Computed values

ordered Hg$_{0.5}$Zn$_{0.5}$Te [P1, No. 1], neutral Hg vacancy (site 2 of 3), 24-atom cell, from the pure elements
functional: DFT-r2SCAN
defect formation enthalpy ΔH$_f$: 1.55 eV

RuNi$_3$Cu$_2$ [P3m1, No. 156]
functional: DFT-r2SCAN
remark: doubtful; without LO-TO splitting
top zone-centre optical mode: 281 cm^-1

TiMo$_2$S$_3$Se$_3$ [Cm, No. 8], Bi substitutional on S (next to 1 Mo and 2 Ti), 1 in 9
functional: HSE06+D3(BJ)
remark: doubtful: a missing or small moment may come from starting with too little spin, or none
computed energy gap between occupied and unoccupied states: 0.000 eV

AgCu (001) [P2$_1$/m, No. 11], 17.9 Å film
functional: DFT-r2SCAN
surface formation energy: 1.19 J/m^2

Ni$_3$Fe [P4/nmm, No. 129]
functional: DFT-HSE06
total magnetic moment per atom: 1.31 μ_B/atom
measured: Ni3Fe (Pm-3m): saturation moment per atom = 1.183 μB (magnetic induction)

Li$_2$MnTeO$_6$ (100) [C2, No. 5], 9.5 Å film
functional: HISS
computed bandgap energy: 3.79 eV

ordered BeS$_{0.5}$Se$_{0.5}$ [P-4m2, No. 115], As substitutional on S, 25% As
functional: DFT-r2SCAN
remark: doubtful
net spin magnetization integrated over the cell: 0.375 Bohr magnetons
highest spin moment of any atom: 0.103 Bohr magnetons

BaYAgTe$_3$ [Cmcm, No. 63], Bi substitutional on Te (3-fold site), 1 in 18
functional: DFT-r2SCAN
lattice constant a: 4.518 Å
b-axis lattice constant: 15.14 Å
c-axis length: 11.50 Å
average distance from the impurity site to the 3 nearest atoms: 3.057 Å
per-atom volume change ΔV/V$_0$: -0.108 %

NbTi$_2$SnS$_8$ [C2, No. 5], two-dimensional crystal, 2 layers
functional: r2SCAN+D3(BJ)
mean density of states in a window of roughly ±0.2 eV centred on E$_F$: 0.343 states/eV per atom

scheelite-type ScVO4 [I41/a], (001) surface, 13.2 Å film
functional: TASK
conduction band minimum below the vacuum level: 4.93 eV

K$_2$MnCl$_4$Br$_2$ (101) [I4/mmm, No. 139], 17.0 Å film
functional: PBEsol+DMFT
largest screened d-shell local moment in the paramagnetic phase: 3.301 Bohr magnetons
max. instantaneous d moment: 3.508 Bohr magnetons

Mn$_2$AuC (11-20) [R-3m, No. 166], 8.6 Å film
functional: BEEF-vdW
remark: doubtful: it includes the strain energy of another functional's geometry
surface formation energy: 1.79 J/m^2

Ca$_3$Pt$_2$In$_3$ (10-10) [P-62m, No. 189], 12.7 Å film
functional: HSEsol
remark: doubtful: it includes the strain energy of another functional's geometry
surface formation energy: 0.97 J/m^2

FePtCu2 [P4mm]
functional: DFT-r2SCAN
mean density of states in a window of roughly ±0.4 eV centred on E$_F$: 0.521 states/eV per atom
spin polarisation of the electronic states near the Fermi level: -42.96 %
highest spin moment of any atom: 3.195 Bohr magnetons

Ba$_2$ZnO$_3$ [C2/c, No. 15], Pd substitutional on Zn, 1 in 4
functional: r2SCAN+rVV10
computed energy gap between occupied and unoccupied states: 1.257 eV

Ba$_3$Pt$_7$Ga$_2$ [C2/m, No. 12]
functional: DFT-r2SCAN
lattice constant a: 9.950 Å
b-axis lattice constant: 5.745 Å
c-axis length: 9.185 Å

RhCoZnGa [F-43m, No. 216], Hg substitutional on Ga, 1 in 8
functional: BEEF-vdW
mean density of states in a window of roughly ±0.4 eV centred on E$_F$: 0.771 states/eV per atom

Ag2BiSbO2S2 [Imma]
functional: vdW-DF2
remark: doubtful: it includes the strain energy of another functional's geometry
energy relative to the composition-weighted average of AgBiOS and AgSbOS in their P4/nmm forms: -10.64 meV/atom

ZrSe$_3$ [P2$_1$/m, No. 11]
functional: DFT-PBEsol
mean density of states in a window of roughly ±0.4 eV centred on E$_F$: 0.139 states/eV per atom

Ti$_5$Si$_3$N [P6$_3$/mcm, No. 193], neutral interstitial O, 36-atom cell
functional: r2SCAN+D3(BJ)-ATM
mean density of states in a window of roughly ±0.4 eV centred on E$_F$: 0.463 states/eV per atom

Sc$_2$Zn$_2$Sn [C2/m, No. 12]
functional: DFT-PBEsol
volume: 18.5 Å³/atom

Pb4Cd2Te3Se3 [C2]
functional: r2SCAN+SOC
remark: doubtful: it includes the strain energy of another functional's geometry
formation energy per atom: -0.48 eV/atom

Sc$_2$Co$_7$NiAl$_2$ [Pm, No. 6], far pair
functional: PBEsol+DMFT
largest screened d-shell local moment in the paramagnetic phase: 0.518 Bohr magnetons
max. instantaneous d moment: 1.510 Bohr magnetons

MnTiF$_6$ (001) [Fm-3m, No. 225], 15.8 Å film
functional: DFT-r2SCAN
highest spin moment of any atom: 4.387 Bohr magnetons

MnRhAs [P63mc]
functional: DFT-PBEsol
volume: 14.7 Å³/atom
measured: MnRhAs (P-62m): volume = 15.02 Å³/atom (diffraction)

SnSi$_6$C [P3m1, No. 156]
functional: MS-PBEl
remark: doubtful
mean density of states in a window of roughly ±0.4 eV centred on E$_F$: 0.135 states/eV per atom

SrAl6 [P4/mmm]
functional: MACE-MPA-0 (machine-learned potential)
highest Gamma-point phonon wavenumber of the calculated cell: 356.5 cm^-1

BaIrPdIn2 [Cmme]
functional: DFT-PBEsol
mean density of states in a window of roughly ±0.4 eV centred on E$_F$: 0.553 states/eV per atom

Hf4Ir4Co2Ni2AlGa3 [Fmm2]
functional: MACE-MPA-0 (machine-learned potential)
remark: doubtful: it relaxed to a cell whose proportions differ from the given one's by over 8%
θ$_D$ from elastic constants: 252.9 K

Ba2CaB2Se5S [P1]
functional: DFT-r2SCAN
remark: doubtful
electron effective mass: 0.91 m_0

YScNb2O8 [I-4]
functional: SevenNet-l3i5 (machine-learned potential)
formation energy per atom: -3.01 eV/atom

CaNiGa$_4$ (001) [Pmma, No. 51], 20.5 Å film
functional: DFT-HSE06
E$_{vac}$ − E$_F$: 3.27 eV